Simulation summary

HSE06 predicts that InAlN2 (indium aluminum nitride) in Pna21 has a calculated least direct gap of 2.81 eV and a calculated band gap with spin-orbit coupling of 2.81 eV. In the lab, Al0.5In0.5N (alloy, wurtzite, P63mc) shows an optical gap of 2.56 eV (film, sputtered on sapphire, degenerate n-type 10^20-10^21 cm-3, Burstein-Moss shifted). r2SCAN gives rock-salt MgSe in Fm-3m a bulk modulus of 66 GPa. Experiment gives it a bulk modulus of 62.8 GPa (powder, energy-dispersive X-ray diffraction under pressure). r²SCAN+rVV10 gives MnNi3Ge2 in P21/m a density of 8.40 g/cm³, an energy above competing phases of 28 meV/atom, a cohesive energy of 4.68 eV/atom and a states at Fermi level of 0.50 per eV per atom. r²SCAN+rVV10, against HSE06's band edges gives Hf replacing Cd in CdZn4Te4Se in Imm2 a defect's donor level, below the conduction-band bottom of 0.34 eV and a defect's deepest level, from the nearer band edge of 1.00 eV. r²SCAN+rVV10 predicts that intermetallic YZrSn in P4/nmm has a formation energy of -0.7 eV/atom. r2SCAN predicts that Na2Cu3O6 (sodium copper oxide) in C2/m has a density of 4.28 g/cm³, a cohesive energy of 3.69 eV/atom and a states at Fermi level of 0.229 per eV per atom. r2SCAN gives G-phase Ti6Co7Al16 a volume of 14 Å³/atom. r2SCAN predicts that the (111) face of intermetallic Nb2Ga3Al3 in P-4m2 has a work function of 4.2 eV. HSEsol predicts that Sr16Zn7PbP16 in P1 has a calculated band gap with spin-orbit coupling of 0.94 eV and a density of 4.17 g/cm³. r2SCAN predicts that intermetallic TiMoRe2 in Fm-3m has a volume of 15 Å³/atom. r²SCAN+rVV10 gives Zn2GeSiN4 in P21 (remark: no self-trapped carrier was found) a hole self-trapping energy of 0.00 eV. PBEsol gives the (201) face of Ru5Si3 (ruthenium silicide) in Pbam a work function of 4.9 eV. r2SCAN gives the (11-21) face of intermetallic AcIr3Ga2 in P6/mmm a surface energy of 1.6 J/m2. r2SCAN predicts that the (100) surface of CaIn5O8 in F-43m has an adsorption energy of whole H2 in r2SCAN of -0.06 eV. r²SCAN+rVV10 gives Y2MgTe4 in Fd-3m a volume of 35 Å³/atom. r2SCAN gives Mn3Al2B2 (manganese aluminum boride) in Cmmm a volume of 11 Å³/atom. RPA on RPBE's orbitals, for r²SCAN's lowest face predicts that CsCl-type OsSi has a surface energy by the RPA of 2.27 J/m². r2SCAN predicts that Sr16Al24CO48Se3 in F-43m (remark: the magnetic order is undecided) has a net magnetic moment of 0.0 μB/atom. r2SCAN gives the (311) surface of Cd8Te7S in F-43m (remark: may be polar) a surface energy of 0.5 J/m2. r²SCAN+U gives Fe9O10 in P-1 (face: (1 2 0)) an overpotential of oxygen evolution of 0.88 V, a free energy of the step from OH to O of 2.11 eV and a free energy of adsorbed OH of 0.46 eV. r2SCAN gives He at an interstitial site in Zr3TiN4 (zirconium titanium nitride) in R-3m a binding energy of one added He atom of -4.02 eV, a volume that one added He atom takes up of 7.2 Å³ and a change of the cell's net moment with one He atom added of 0.00 μB. r2SCAN predicts that Ba2MgOsO6 (barium magnesium osmium oxide) in Fm-3m has an elongation of the equilibrium shape of 1, a flatness of the equilibrium shape of 1, a mean surface energy of the equilibrium shape of 1.101 J/m² and a formation energy of a 5 nm particle of -2.346 eV per atom. HSE06 predicts that NaAsS2 in R-3 has a calculated band gap of 3.2 eV. Experiment gives NaAsS2 (P21/c) a band gap of 2.23 eV. r²SCAN+rVV10 predicts that Ag4AlF7 (silver aluminum fluoride) in C2/m has a net magnetic moment of 0.0 μB/atom. r2SCAN predicts that intermetallic Mn4FeGa in Cmmm has a largest atomic moment of 3.48 μB, a magnetisation of 0.00 T, a size of the spin polarisation at Fermi level of 0.00 % and a lead of parallel spins over the best other order of -118 meV per magnetic atom. r2SCAN predicts that Ti5NbC3 (titanium niobium carbide) in C2/m has a mean surface energy of the equilibrium shape of 2.18 J/m², a flatness of the equilibrium shape of 1.01, an elongation of the equilibrium shape of 1, a sphericity of the equilibrium shape of 0.89 and a formation energy of a 5 nm particle of -0.456 eV per atom. r2SCAN gives CuPt15Se16 (copper platinum selenide) in Fmmm a largest atomic moment of 0.24 μB, a magnetisation of 0.00 T and a lead of parallel spins over the best other order of -11 meV per magnetic atom. HSE06 predicts that alpha-LaB3O6 has a calculated least direct gap of 7.46 eV and a calculated band gap with spin-orbit coupling of 7.46 eV. r2SCAN gives Ti4VSi3 (titanium vanadium silicide) in I4/mcm a net magnetic moment of 0.0 μB/atom. r2SCAN gives ZrTi5N4 (zirconium titanium nitride) in C2/m a volume of 12 Å³/atom. a search for surface states (r²SCAN) predicts that zinc-blende GeSi has a calculated gap at the face of 0.14 eV. r²SCAN+rVV10 gives the (210) surface of half-Heusler LuPdBi in F-43m a surface energy of 1.4 J/m2.